Formula	Symmetry	Case	Functional	Remark	Result	lab value
rhombohedral PtAgCu₃	R3m, rhombohedral	(112̄0) surface, slab thickness = 5.5 Å	DFT (PBE)	-	surface energy 1.40 J/m2	-
rhombohedral Al₈P₄Sb₃As	R3m, rhombohedral	-	PET-MAD-S 1.6 (machine-learned potential)	-	shear modulus (Hill average) 35.55 GPa; Young's modulus (Hill average) 90.06 GPa; elastic constant C11 115.4 GPa; elastic constant C12 39.60 GPa; elastic constant C13 34.35 GPa; elastic constant C33 132.4 GPa	-
orthorhombic Mo₃Al	Immm, orthorhombic	(010) surface, slab thickness = 8.8 Å	DFT (PBE)	doubtful: it includes the strain energy of another functional's geometry	surface energy 2.37 J/m2	-
trigonal TiHfNbC₃	P3m1, trigonal	N atom occupying a C lattice site (next to 3 Hf and 3 Nb), doped with 16.7% nitrogen	PBE+SOC	-	density of states within about 0.4 eV of the Fermi level 0.273 states/eV per atom	-
BiSbSeS₂	-	two-dimensional (2D) nanosheet	PBEsol+D3(BJ)	-	electron affinity 5.27 eV	-
orthorhombic ZrTiNbN₃	Imm2, orthorhombic	-	PET-OMAD-S (machine-learned potential)	-	bulk modulus 262 GPa	-
orthorhombic PtSi	-	Al atom occupying a Si lattice site, doped with 12.5% aluminum	DFT (PBEsol)	-	density of states within about 0.4 eV of the Fermi level 0.218 states/eV per atom	-
rhombohedral TaNbC₂	R3̄m, rhombohedral	(112̄0) surface, slab thickness = 9.4 Å	DFT (PBE)	-	work function 4.00 eV	-
trigonal ZrSn₂SSe₅	P3m1, trigonal	In atom occupying a Sn lattice site (site 2 of 2), 1-in-8 replacement	r2SCAN+rVV10	doubtful	net spin moment of the cell 0.311 μB; largest spin moment on one atom 0.035 μB	-
orthorhombic Ni₂CuSn	Cmcm, orthorhombic	(001) surface, slab thickness = 8.6 Å	DFT (PBE)	-	work function 4.65 eV	-
cubic Co₃Fe	Pm3̄m, cubic	(111) surface, slab thickness = 8.0 Å	MEAM (force field)	-	surface energy 2.12 J/m2	-
chalcopyrite AgInSe₂	I4̄2d, tetragonal	neutral Se antisite on the Ag site, 32-atom cell, chemical potentials of the pure elements	DFT (r2SCAN)	doubtful	defect formation energy 1.85 eV	-
trigonal Mo₂SSeTe₂	P3m1, trigonal	neutral S antisite on the Se site, supercell of 24 atoms	HSE06@PBE	-	calculated widest gap near the Fermi level 0.949 eV; calculated gap between filled and empty levels 0.949 eV	-
rhombohedral GaAl₃As₃Bi	R3m, rhombohedral	Sn atom occupying a Ga lattice site, 1-in-4 replacement	DFT (PBEsol)	-	substitution energy 1.07 eV	-
trigonal BeMgO₂	P3m1, trigonal	(112̄0) surface, slab thickness = 7.6 Å	DFT (PBE)	-	mean distance to the nearest neighbour 1.681 Å; distance between the film's outermost nuclei 6.322 Å; shortest distance between two atoms 1.543 Å	-
vacancy-ordered double perovskite Cs₂ZrI₆	-	Ta atom occupying a Zr lattice site, 1-in-4 replacement	PBEsol0	doubtful	calculated gap between filled and empty levels 1.960 eV	-
L10 MnPd	P4/mmm	-	DFT (PBE)	-	lattice constant a 2.846 Å; lattice constant c 3.658 Å	a = 2.877, c = 3.585 Å (diffraction)
Mg3Zn2O5	C2/m	Cu substituting for Zn, 1 in 6	hybrid DFT (HSE06)	doubtful	calculated widest gap near the Fermi level 2.725 eV	-
trigonal PtNiCuAl₂	P3m1, trigonal	(112̄0) surface, slab thickness = 4.1 Å	DFT (PBEsol)	-	work function 4.64 eV	-
rock-salt YSb	Fm3̄m, cubic	Si atom occupying a Sb lattice site, 1-in-16 replacement	DFT (PBE)	doubtful: it includes the strain energy of another functional's geometry	substitution energy 1.38 eV	-
B27 TiSi	-	(001) surface, slab thickness = 10.0 Å	DFT-LDA	doubtful: it includes the strain energy of another functional's geometry	surface energy 2.83 J/m2	-
monoclinic BaTiO₃	Pm, monoclinic	neutral O self-interstitial, supercell of 30 atoms	mBJ	-	calculated widest gap near the Fermi level 2.906 eV; calculated gap between filled and empty levels 2.906 eV	undoped BaTiO3 (P4mm): band gap 3.3 eV
monoclinic Hf₂Ta₃NbC₆	P2/m, monoclinic	-	DFT (PBEsol)	-	density of states within about 0.4 eV of the Fermi level 0.295 states/eV per atom	-
tetragonal MgBiSbO₆	P4₂nm, tetragonal	-	SevenNet-l3i5 (machine-learned potential)	-	volume 12.5 Å³/atom	-